DFT results

monoclinic Al₂N₄TaZr [P2/m] by SevenNet-0 (machine-learned potential) => shear modulus (Hill average) 146.6 GPa, Young's modulus (Hill average) 378.4 GPa, Poisson's ratio (Hill average) 0.290, longitudinal speed of sound in a polycrystal 8.015 km/s, transverse speed of sound in a polycrystal 4.357 km/s, elastic Debye temperature 665.8 K
monoclinic BiMgN₄SbZn [Pc], +2% biaxial strain in the (001) plane by r2SCAN+rVV10 => calculated smallest direct gap 1.785 eV
tetragonal GeNi₅Pb [P4/mmm], on the lattice of Pt5PbGe by r2SCAN => elastic constant C33 42.61 GPa, elastic constant C44 14.73 GPa, Poisson's ratio (Hill average) 0.211, longitudinal speed of sound in a polycrystal 2.574 km/s, transverse speed of sound in a polycrystal 1.558 km/s, elastic Debye temperature 199.9 K
orthorhombic Fe₃Mn₂NiPt₂ [Pmm2] by HSE06 (remark: not the ground state; doubtful: it relaxed to a cell whose proportions differ from the given one's by over 8%) => calculated band gap 0.00 eV
Cu4In2Sn [R-3m], at 12 GPa by TASK => density of states within about 0.2 eV of the Fermi level 0.298 states/eV per atom
tetragonal B₃In₂N₅ [I-4m2], at 4 GPa by HSE06 (remark: doubtful) => hole mass (harmonic mean over directions) 0.621 m_e
hexagonal La₃NiRu₂Sn₃ [P-62m] by SG4 => volume 21.7 Å³/atom
Pt4NiCu3 [P4/mmm], +3% uniaxial strain along [100] by HSE06 => density of states within about 0.2 eV of the Fermi level 0.342 states/eV per atom, spin polarisation near the Fermi level -10.09 %, largest spin moment on one atom 1.338 μB
rhombohedral HfSe₆VZr [R3], on the lattice of HfZrVS6 by rVV10 => magnetic moment 0.13 μB/atom
trigonal C₂Ge₂Nb₃Ti [P3m1] by LDA (VWN) => calculated band gap 0.00 eV
tetragonal Au₅Co₄ [I4/mmm] by EAM (force field) (remark: doubtful: it relaxed to a cell whose proportions differ from the given one's by over 8%) => bulk modulus 178 GPa
orthorhombic Cd₂O₄Pb [Pbam] by r2SCAN => density 8.694 g/cm³, mean distance to the nearest neighbour 2.210 Å, lattice constant a 5.710 Å, lattice constant b 9.983 Å, lattice constant c 3.324 Å, mean distance from the Pb site to its 6 nearest neighbours 2.195 Å [observed: a = 5.671, b = 9.902 Å (on the paper's own axes)]
tetragonal Ag₄Sr [I4/mmm] by PBEsol => lowest optical phonon at the zone centre (negative if imaginary) 61.47 cm⁻¹
Hf2FeSi [Amm2] by HSE06 => calculated band gap 0.00 eV
orthorhombic NO₂ScZr [Imma] by HSE06 => formation energy -2.73 eV/atom
rhombohedral AlCu₃Y₂ [R-3m] by PET-OMat-S (machine-learned potential) => formation energy -0.31 eV/atom